Simulation summary

We ran r2SCAN+rVV10 on trechmannite (AgAsS2) and found that its volume per atom is 21.2 Å³ per atom. When it is measured, the volume is 21.44 Å³/atom (diffraction).